First-principles data

compound; space group; method; remark; result; experiment
BiMgPSn; No. 24; PET-OMAD-S (machine-learned potential); without LO-TO splitting; highest Γ-point phonon frequency 349 cm⁻¹; -
Cs3Fr2H6Rb; No. 8; PET-MAD-S 1.6+D3(BJ) (machine-learned potential); -; ΔE_f -0.23 eV atom⁻¹; -
KNaO4Sb2; No. 5; PBE0; doubtful: it includes the strain energy of another functional's geometry; mixing enthalpy with respect to C2/c KSbO2 and C2/c NaSbO2 8.465 meV atom⁻¹; -
Ta3W2Zr; No. 123; PET-OMat-S (machine-learned potential); without LO-TO splitting; highest Γ-point phonon frequency 176 cm⁻¹; -
TiInSeS; R3m; GGA-PBEsol; -; "ρλ figure of merit for basal-plane transport 13.94 10⁻¹⁶ Ω m²; ρλ figure of merit for c-axis transport 46.87 10⁻¹⁶ Ω m²"; -
Ga2In3N6Sc; No. 156; MACE-MPA-0+D3(BJ) (machine-learned potential); -; "G_Hill 50.68 GPa; polycrystalline Young's modulus (Hill) 134.2 GPa; stiffness matrix element C11 201.7 GPa; stiffness matrix element C12 92.46 GPa; stiffness matrix element C13 80.77 GPa; stiffness matrix element C33 235.8 GPa"; -
ScSbMn2O6; R3; GGA-PBEsol; not the ground state; largest local magnetic moment (spin contribution) 4.175 μ_B; ordered moment 4.62 μB (for Mn, 4 K, neutron powder diffraction)
GeHf2O8Zr; No. 82; PBEsol0; -; calculated direct band gap 7.083 eV; -